DFT results

Crystal	Space group	experiment	Method	Remark	Result
Lu2In	P63/mmc	-	DFT-r2SCAN	-	states at the Fermi level per eV per atom of its element (Lu 5d) 1.18; states at the Fermi level per eV per atom of its element (Lu 4f) 0.002; states at the Fermi level per eV per atom of its element (In 5s) 0.011; states at the Fermi level per eV per atom of its element (In 5p) 0.23
γ-LiFeO2	I41/amd	LiFeO2 (cubic, Fm-3m): density 4.368 g/cm³ (single crystal); LiFeO2 (disordered rock salt, Fm-3m): bulk modulus 152.8 GPa (300 K, synchrotron powder XRD)	r2SCAN+U	-	shear modulus 90.2 GPa; Young's modulus 223 GPa; Poisson ratio 0.23; density 4.40 g/cm³; hydrostatic bulk modulus 129 GPa; universal anisotropy index 0.91
C10H16O4S2	P-1	-	r2SCAN+rVV10	-	elastic constant (C11) 22.4 GPa; elastic constant (C12) 10.7 GPa; elastic constant (C13) 16.3 GPa; elastic constant (C22) 19.8 GPa; elastic constant (C23) 10.5 GPa; elastic constant (C33) 36.4 GPa
Zr3CoRu2	P4/mmm	-	DFT-r2SCAN	-	colour CIELAB (L*) 76; colour CIELAB (a*) 0.00; colour CIELAB (b*) 0.00; colour CIELAB (C*) 0.00
K₃PtHS₂O₆Cl₂	Cmc2₁, No. 36	-	DFT-r2SCAN	-	gap slope with pressure -19.7 meV/GPa; theoretical gap slope with log volume 0.38 eV; theoretical least direct gap slope with log volume 0.34 eV; hydrostatic bulk modulus 19.2 GPa
CmHO	F4̄3m, No. 216	-	DFT-r2SCAN	-	volume 13.6 Å³ per atom
Mn₂IrGe	P4/mmm, No. 123	-	DFT-r2SCAN	metallic, and in good metals electrons carry most of the heat	bulk over shear modulus 2.05; longitudinal sound speed 4.89 km/s; transverse sound speed 2.66 km/s; mean sound speed 2.97 km/s; Debye temperature 366 K; minimum lattice thermal conductivity 0.98 W/(m K)
Li₃RhO₃	R3̄, No. 148	-	DFT-r2SCAN	-	nearest neighbours (Li–O) 1.87 Å; nearest neighbours (Rh–O) 2.07 Å